formula & symmetry & system & functional & result & lab value \\
\hline
beta-Nb2N & P-31m & - & DFT-LDA & cell parameter a 5.233 angstrom; lattice constant c 4.920 angstrom; density ρ 8.530 g/cm^3; nearest-neighbor distance averaged over all atoms 2.134 angstrom; minimum interatomic distance 2.133 angstrom & a = 5.267, c = 4.988 Å (β); Nb2N (phase not stated): density = 8.08 g/cm³ \\
orthorhombic ordered In0.25Ga0.25Al0.5P0.25As0.75 & Amm2 & - & GGA-PBEsol & cell parameter a 4.047 angstrom; lattice parameter b 8.116 angstrom; lattice constant c 11.41 angstrom & - \\
GeSi5N8 & Pm & Sb substituting for Si (site 5 of 5), 20% Sb & GGA-PBEsol & cell parameter a 7.757 angstrom; lattice parameter b 3.001 angstrom; lattice constant c 7.713 angstrom; doped-site bond distance d_avg, averaged over the 4 nearest neighbours 2.070 angstrom; volume change per atom 6.679 % & - \\
GaAlPAs & P3m1 & - & r²SCAN & cell parameter a 3.925 angstrom; lattice constant c 6.469 angstrom & - \\
Zr3GeO8 & I-42m & - & GGA-PBEsol & cell parameter a 5.003 angstrom; lattice constant c 10.43 angstrom & a = 5.005, c = 10.55 Å (neutron diffraction) \\
cubic germanium(IV) selenide & Pa-3 & - & GGA-PBEsol & cell parameter a 6.621 angstrom; density ρ 5.277 g/cm^3; nearest-neighbor distance averaged over all atoms 2.529 angstrom; minimum interatomic distance 2.395 angstrom & GeSe2 (amorphous): density = 4.16 g/cm³ (293 K) \\
TlGaSSe & P-6m2 & - & rVV10 & cell parameter a 3.940 angstrom; lattice constant c 16.16 angstrom & - \\
tetragonal Ga2AlAs2Sb & I-4m2 & - & GGA-PBE & cell parameter a 4.185 angstrom; lattice constant c 17.63 angstrom; density ρ 4.712 g/cm^3; nearest-neighbor distance averaged over all atoms 2.536 angstrom; minimum interatomic distance 2.507 angstrom & - \\
orthorhombic ordered RbCaCl2.5Br0.5 & Cmmm & - & GGA-PBEsol & cell parameter a 10.64 angstrom; lattice parameter b 11.01 angstrom; lattice constant c 5.315 angstrom; density ρ 2.712 g/cm^3; nearest-neighbor distance averaged over all atoms 2.860 angstrom; average distance from Ca to its 6 nearest neighbors 2.691 angstrom & - \\
orthorhombic ordered PtPdGe0.5Sn0.5 & Pmmm & In at the Pd position, with 12.5% indium & r²SCAN & cell parameter a 4.105 angstrom; lattice parameter b 3.812 angstrom; lattice constant c 7.005 angstrom; doped-site bond distance d_avg, averaged over the 9 nearest neighbours 2.804 angstrom; volume change per atom 1.880 % & - \\
rhombohedral ordered Hf0.6Zr0.4N & R-3m & O at the N position (site 1 of 3), with 6.67% oxygen & GGA-PBE & cell parameter a 3.228 angstrom; lattice constant c 39.68 angstrom; doped-site bond distance d_avg, averaged over the 6 nearest neighbours 2.366 angstrom; volume change per atom 0.152 % & - \\
tetragonal La2Cu2In & P4/mbm & - & GGA-PBE & cell parameter a 7.912 angstrom; lattice constant c 3.931 angstrom; density ρ 7.013 g/cm^3; nearest-neighbor distance averaged over all atoms 2.881 angstrom; minimum interatomic distance 2.593 angstrom & a = 7.808, c = 4.001 Å (diffraction) \\
monoclinic Co2PtNi3Si6 & Pm & - & GGA-PBE & cell parameter a 5.664 angstrom; lattice parameter b 3.303 angstrom; lattice constant c 7.792 angstrom & - \\
WZ indium monophosphide & - & - & DFT-LDA & cell parameter a 4.111 angstrom; lattice constant c 6.753 angstrom; density ρ 4.899 g/cm^3; nearest-neighbor distance averaged over all atoms 2.521 angstrom; minimum interatomic distance 2.521 angstrom & InP (F-43m): density = 4.787 g/cm³ (300 K); InP (P63mc): a = 4.142, c = 6.801 Å (nanostructure, X-ray diffraction) \\
rhombohedral La2YAlO6 & R-3 & - & GGA-PBE & cell parameter a 5.802 angstrom; lattice constant c 13.75 angstrom & - \\
tetragonal ordered Ga0.8In0.2As & I-4 & - & GGA-PBEsol & cell parameter a 9.111 angstrom; lattice constant c 5.769 angstrom; density ρ 5.328 g/cm^3; nearest-neighbor distance averaged over all atoms 2.481 angstrom; average distance from In to its 4 nearest neighbors 2.615 angstrom & - \\
rhombohedral ordered HgS0.5Te0.5 & R3m & As at the Te position, substitution level 1/7 & r²SCAN & cell parameter a 4.383 angstrom; lattice constant c 21.76 angstrom; doped-site bond distance d_avg, averaged over the 4 nearest neighbours 2.558 angstrom; volume change per atom -1.939 % & - \\
tetragonal ordered Ga0.5Al0.5Sb & P-4m2 & Sn at the Sb position, substitution level 1/16 & GGA-PBE & cell parameter a 4.402 angstrom; lattice constant c 6.223 angstrom; doped-site bond distance d_avg, averaged over the 4 nearest neighbours 2.659 angstrom; volume change per atom 0.061 % & - \\
tetragonal ordered Sn0.5Ge0.5O2 & P-421m & vanadium at the Sn position, with 12.5% vanadium & GGA-PBEsol & cell parameter a 4.578 angstrom; lattice constant c 6.085 angstrom; doped-site bond distance d_avg, averaged over the 6 nearest neighbours 1.944 angstrom; volume change per atom -1.223 % & - \\
tetragonal HfSnSi2O8 & I-4m2 & In at the Si position (site 1 of 2), with 25% indium & r²SCAN & cell parameter a 6.623 angstrom; lattice constant c 6.272 angstrom; doped-site bond distance d_avg, averaged over the 4 nearest neighbours 1.991 angstrom; volume change per atom 7.464 % & - \\
rhombohedral GeSb2Se2Te2 & R3m & S at the Se position (6-fold site), substitution level 1/8 & r2SCAN+rVV10 & cell parameter a 4.117 angstrom; doped-site bond distance d_avg, averaged over the 6 nearest neighbours 2.971 angstrom; volume change per atom -0.565 % & - \\
trigonal TaNI & P3m1 & - & PBE+D3(BJ) & cell parameter a 3.315 angstrom; lattice constant c 23.92 angstrom; density ρ 9.393 g/cm^3; nearest-neighbor distance averaged over all atoms 2.356 angstrom; average interlayer distance d 11.96 angstrom & - \\
In3Al3N4P2 & P3m1 & Ge substituting for Al (next to 3 N), 16.7% Ge & r²SCAN & cell parameter a 3.552 angstrom; lattice constant c 17.79 angstrom; doped-site bond distance d_avg, averaged over the 3 nearest neighbours 2.107 angstrom; volume change per atom 1.407 % & - \\
siderite (iron(II) carbonate) & R-3c & B at the C position, with 25% boron & r²SCAN & cell parameter a 4.693 angstrom; lattice constant c 14.90 angstrom; doped-site bond distance d_avg, averaged over the 3 nearest neighbours 1.371 angstrom; volume change per atom -1.146 % & - \\